Computed values

Calculations on the trigonal CdHgZnS3(11-20) surface (P3m1, #156) (slab thickness = 6.0 Å) with HSE06@PBE yield an E_vac − E_CBM of 3.96 eV.
Calculations on monoclinic InPN2O (Cm, #8) with SevenNet-l3i5 (machine-learned potential) yield a formation enthalpy of -0.51 eV/atom.
Calculations on the D022 TaAl3(100) surface (slab thickness = 15.3 Å) with PBEsol yield a density of states within about 0.2 eV of the Fermi energy of 0.328 states/eV per atom.
With LDA, we obtain for the V_Ge^× defect (site 1 of 2) in orthorhombic ordered Sn0.25Ge0.5Si0.25O2 (Cmm2, #35) (periodic cell with 24 atoms) (remark: doubtful: the moment doesn't fit the electron count, so bands are partly filled on this k-mesh) a net spin magnetic moment per cell of 3.641 Bohr magnetons and a largest single-site spin moment (m_max) of 0.638 Bohr magnetons.
With PBEsol, we obtain for the tetragonal Ta2Si(101) surface (I4/mcm, #140) (slab thickness = 9.8 Å) (remark: doubtful: it includes the strain energy of another functional's geometry) a specific surface energy of 2.98 J m-2.
With PBE, we obtain for a neutral Hf interstitial in HfPtSi (Pnma) (24-atom cell, from the pure elements) (remark: doubtful) a formation energy of 8.30 eV.
With r²SCAN, we obtain for the (010) surface of TiSi (Cmmm) (6.2 Å film) a density of states within about 0.2 eV of the Fermi energy of 0.669 states/eV per atom.
Calculations on theta-TaN (P-6m2, #187) with LDA yield a density of states within about 0.2 eV of the Fermi energy of 0.039 states/eV per atom.
Calculations on Cd3HgTe4 (Cm) with PBEsol yield an atomic volume of 34.3 Å^3/atom.
With PBE, we obtain for the O_i^× defect in trigonal ordered In0.5Ga0.5P0.5Sb0.5 (P3m1, #156) (periodic cell with 36 atoms) a density of states within about 0.4 eV of the Fermi energy of 0.166 states/eV per atom.
With PBE0@PBE, we obtain for the monoclinic ordered Ga0.5Al0.5As(100) surface (C2, #5) (slab thickness = 14.2 Å) an E_vac − E_CBM of 3.73 eV.
Calculations on SnSiO4 (I41/amd) with PBE yield a cell parameter a of 6.569 angstrom and a lattice parameter c of 6.124 angstrom.
With r²SCAN, we obtain for Sb substituting for Sn (next to 2 Si and 2 Sn) in Si4GeSn3 (P2) (1 in 12) (remark: doubtful) a density of states within about 0.4 eV of the Fermi energy of 0.134 states/eV per atom.
With HSE06@PBE, we obtain for the rocksalt PbSe(001) surface (slab thickness = 12.2 Å) an E_vac − E_CBM of 3.38 eV. Experimentally, PbSe (Fm-3m) has an electron affinity of 4.2 eV.
Calculations on the epsilon-Ag3Sn(100) surface (slab thickness = 4.8 Å) with r²SCAN (remark: doubtful: it includes the strain energy of another functional's geometry) yield a specific surface energy of 0.65 J m-2.
Calculations on monoclinic B4N3P (Cm, #8) with PBE yield a B_0 of 277 GPa.
With PBE, we obtain for the rhombohedral Y2O3(0001) surface (R-3c, #167) (slab thickness = 7.6 Å) a computed band gap E_g of 2.62 eV. Measurements on bulk Y2O3 (Ia-3) find a band gap of 5.5 eV.
With PBEsol+D3, we obtain for the zincblende AlN(110) surface (slab thickness = 6.2 Å) (remark: doubtful: it includes the strain energy of another functional's geometry) a specific surface energy of 2.80 J m-2.
With PBE0, we obtain for the V_Sb^× defect (site 2 of 2) in triclinic CsSb2S4 (P-1, #2) (periodic cell with 28 atoms) (remark: doubtful) a computed widest gap in the density of states around E_F of 1.472 eV. In the lab, undoped CsSb2S4 (P-1) shows an optical gap of 2.05 eV (at an unstated temperature).
Calculations on the rocksalt LuS(001) surface (slab thickness = 21.2 Å) with PBE yield a computed band gap E_g of 0.00 eV.
With r²SCAN, we obtain for a neutral Co vacancy (4-fold site) in Co3S4 (I41/amd) (28-atom cell) a density of states within about 0.4 eV of the Fermi energy of 0.568 states/eV per atom.
With LDA, we obtain for the cubic ZrN(110) surface (slab thickness = 8.1 Å) (remark: doubtful: it includes the strain energy of another functional's geometry) a specific surface energy of 3.14 J m-2.
Calculations on monoclinic Mg3Zn3Te2Se4 (Cm, #8) with revTPSS (remark: doubtful: it includes the strain energy of another functional's geometry) yield an excess enthalpy over a mechanical mixture of P3m1 MgZnTe2 and P3m1 MgZnSe2 of 7.628 meV atom⁻¹.
With PBEsol, we obtain for the trigonal Si2CGe(11-20) surface (P3m1, #156) (slab thickness = 3.4 Å) a specific surface energy of 0.52 J m-2.
With LDA, we obtain for the (11-20) surface of InGa3Sb4 (R3m) (8.9 Å film) an E_vac − E_CBM of 4.08 eV.
With r²SCAN, we obtain for the rhombohedral ordered HgSe0.5Te0.5(11-20) surface (R3m, #160) (slab thickness = 9.1 Å) a specific surface energy of 0.12 J m-2.
With PBE, we obtain for Nb substituting for Hf in HfSiO4 (I41/amd) (25% Nb) (remark: doubtful) a largest single-site spin moment (m_max) of 0.775 Bohr magnetons.
Calculations on the orthorhombic Lu2InAl2As(010) surface (Amm2, #38) (slab thickness = 8.4 Å) with PBE yield a computed band gap E_g of 0.00 eV.
Calculations on the tetragonal Ir2Pd(100) surface (I4/mmm, #139) (slab thickness = 6.9 Å) with PET-OMAD-S (machine-learned potential) yield a specific surface energy of 2.72 J m-2.
Calculations on GaNbC2 (P63mc) with PBE yield a cell parameter a of 3.434 angstrom, a lattice parameter c of 10.87 angstrom, a ρ of 5.583 g cm⁻³, a mean nearest-neighbour distance of 2.028 angstrom and a separation of the closest pair of atoms of 1.973 angstrom.
Calculations on the Sb_Sn defect in rhombohedral ordered Sn0.25Si0.25Ge0.5 (R3m, #160) (1 out of 7) with PBEsol yield a cell parameter a of 4.122 angstrom, a lattice parameter c of 20.33 angstrom, an average nearest-neighbor distance at the 4-coordinate dopant site of 2.638 angstrom and a relative change in mean atomic volume of 0.377 %.
With SCAN, we obtain for the Hf_Ta defect in cubic ordered Ta0.5Nb0.5Co2 (F-43m, #216) (1 out of 4) (remark: doubtful: the average over energy may be far from the value at the Fermi level itself, and can even change the other way) a spin polarisation of the electronic states near the Fermi level of 13.15 %.